Computed values

Within G0W0@r²SCAN, Ti3Sn (space group Cmcm) is found to have a hot-electron lifetime at 2 eV (G0W0) of 3.8 fs, an inelastic mean free path of electrons at 2 eV from one-shot GW of 0.5 nm, an inelastic mean free path of electrons at 5 eV from one-shot GW of 0.3 nm, an inelastic lifetime τ of 2 eV holes in the G0W0 approximation of 3.4 fs and a hole IMFP at 2 eV (G0W0) of 0.5 nm.
The (21-30) surface of Nb3SeS3 (space group P63/m) was studied in r²SCAN+rVV10, where its surface energy per unit area equals 1.00 J/m2.
Cu2ZnGeSe2S2 (space group Pmn21) was studied in AMSET without the carriers' screening of phonons (r²SCAN's bands fitted to HSE06's, with spin-orbit coupling), where its AMSET-calculated electron mobility μ_e at 600 K equals 207 cm² V⁻¹ s⁻¹, its n-type PF_max at 600 K calculated with AMSET equals 6.8 μW/(cm K²), its S (AMSET, n_e = 10¹⁹ cm⁻³, T = 600 K) equals -184 μV K⁻¹, its ZT at optimal n-type doping (T = 600 K, assumed κ_L) equals 0.33, its electron drift mobility along the second-best axis at T = 600 K from AMSET equals 214 cm² V⁻¹ s⁻¹ and its 1/τ_POP (electrons, pure crystal, 600 K) equals 37.5 per ps.
Within r²SCAN, Gd3FeO6 (space group Cmc21) is found to have a density of 7.47 g/cm³, an E_hull (compound itself excluded from the hull) of 0 meV atom⁻¹ and a crystal binding energy relative to isolated atoms of 6.61 eV per atom.
Within r²SCAN, a (130)-oriented NbOsB surface (space group Pbam) is found to have a surface energy per unit area of 3.14 J/m2.
Zn2SiO4 (space group Pbca) was studied in r²SCAN, where its magnetic moment per atom equals 0.00 μB per atom.
PtSe (space group P42/mmc) (temperature: 300) was studied in Boltzmann equation in r²SCAN, where its r2SCAN direction-averaged lattice thermal conductivity κ_L at 300 K equals 37.8 W m⁻¹ K⁻¹, its smallest eigenvalue of the κ_L tensor at 300 K (r2SCAN-BTE) equals 34.37 W m⁻¹ K⁻¹, its max-to-min anisotropy ratio of the phonon thermal conductivity at 300 K from r²SCAN BTE calculations equals 1.15, its r2SCAN Boltzmann-equation mean phonon linewidth relative to frequency at 300 K equals 0.34 % and its wave-like tunneling fraction of the lattice thermal conductivity at 300 K from the Boltzmann transport equation with r2SCAN equals 0.20 %.
Within r²SCAN, Zr3Cu4Si2 (space group P-62m) is found to have a shear modulus G of 84 GPa and a modulus of elasticity of 212 GPa.
Within r²SCAN+rVV10, a (51-2)-oriented AgZnInTe3 surface (space group Cm) is found to have a surface energy per unit area of 0.40 J/m2.
MgCd2Se3 (space group Cmc21) (bands: hse06, direction: fastest, kelvin: 300, field: 100, length: 50) was studied in ensemble Monte Carlo (on r²SCAN's valleys corrected by HSE06), where its peak electron drift velocity equals 1.74 10⁷ cm/s, its E-field to attain 90% of max. electron velocity equals 33 kV/cm, its electric field at peak electron drift velocity equals 42 kV/cm, its percentage fall in electron velocity from its maximum on doubling the field equals 33 %, its drift velocity of electrons in an electric field of 100 kV/cm equals 1.05 10⁷ cm/s and its electron ⟨E⟩ at 100 kV/cm equals 1.135 eV.
Li4PbO4 (space group Cmcm) was studied in r²SCAN, where its average volume per atom equals 10.8 A^3/atom. When it is measured, the volume is 10.99 Å³/atom (diffraction).
Cs2AgTaTe4 (space group Fddd) was studied in strained cells' stresses (r²SCAN+rVV10), where its input longitudinal modulus for the AMSET calculation equals 23 GPa.
Within r²SCAN, spinel CdIn2O4 (space group Fd-3m) is found to have a formation energy from the elements of -1.70 eV per atom.
CaScBi (space group P4/nmm) (wavelength: 633, thickness: 10) was studied in r²SCAN, from the optical spectrum, where its ω_p,intra equals 1.57 eV.
Within r²SCAN, with a core hole, Ti3Co4Ga (space group R-3m) is found to have an average Co 2p3/2 binding energy (core-hole method) of 778.61 eV and a ΔE_B of Co 2p3/2 (max − min over sites) of 0.19 eV.
Within r²SCAN+U with the gap of HSE06, with independent particles, Mg3NiO4 (space group Pm-3m) is found to have an Im(ñ) of the film at 193 nm of 0.47 and a film refractive index at 193 nm of 1.70.
Within an independent-particle absorption spectrum (r²SCAN, shifted to HSE06's gap), Bi3SbTe6 (space group P21/m) is found to have a calculated absorption onset offset E_onset − E_g of 0.13 eV, a birefringence at 589 nm of 0.709 and a RI at 589 nm of 5.33.
a (101)-oriented Hf3TaN2 surface (space group Cmcm) was studied in r²SCAN, where its surface energy per unit area equals 2.23 J/m2.
K2MnCr2S6 (space group Cm) (temperature: 300) was studied in Boltzmann equation in r²SCAN (remark: without scattering by spins), where its r2SCAN direction-averaged lattice thermal conductivity κ_L at 300 K equals 4.55 W m⁻¹ K⁻¹, its smallest eigenvalue of the κ_L tensor at 300 K (r2SCAN-BTE) equals 1.82 W m⁻¹ K⁻¹ and its max-to-min anisotropy ratio of the phonon thermal conductivity at 300 K from r²SCAN BTE calculations equals 3.30.
Y2ScGe2 (space group P4/mbm) was studied in r²SCAN, from the optical spectrum, where its ω_p,intra equals 2.83 eV.
Within r²SCAN, HfTaPd6 (space group P63/mmc) is found to have an average volume per atom of 15.5 A^3/atom.
orthorhombic Sr2Si was studied in r²SCAN+rVV10, where its bulk modulus B_0 equals 32 GPa.
Within strained cells' stresses (r²SCAN+rVV10), ordered Hg0.2Zn0.8Se (space group R3m) is found to have an input longitudinal modulus for the AMSET calculation of 97 GPa.
Within r²SCAN, MnCo6As4 (space group P-6m2) is found to have a bulk modulus B_0 of 168 GPa.
Within r²SCAN with the gap of HSE06, with independent particles, trirutile ZnSb2O6 is found to have a maximum principal long-wavelength index of refraction of 2.02 and a single-oscillator energy E_0 of 9.5 eV.
CaCu3Fe2Sb2O12 (space group Pn-3) was studied in r²SCAN+U, where its average volume per atom equals 10.6 A^3/atom.
Ag2In2TeS3 (space group C2) was studied in phonons at Γ and the response to a field (r²SCAN+rVV10), where its static permittivity entered in the AMSET transport calculation equals 10.5 and its effective phonon energy for polar optical scattering equals 27 meV.
Within GGA-PBEsol, LaPtAg (space group Cmcm) is found to have a formation energy from the elements of -0.69 eV per atom.
Th2Cu2Sn (space group Cmmm) was studied in r²SCAN, where its average volume per atom equals 22.9 A^3/atom.
Within r²SCAN, Ca2Pt3O8 (space group R-3m) is found to have a bulk modulus B_0 of 133 GPa.
Within r²SCAN, MgSnP2 (space group I-42d) is found to have a magnetic moment per atom of 0.00 μB per atom.
The (310) surface of Zr2Ir (space group I4/mcm) was studied in r²SCAN, where its surface energy per unit area equals 1.94 J/m2.